Sr2InF7 (P21/c): theory against experiment

Volume. Calculations give 13.66 Å³/atom with a learned potential, on a structure that the potential relaxed and DFT didn't, by a learned potential, on a structure that it relaxed and DFT didn't. Experiment gives 13.81 Å³/atom (diffraction).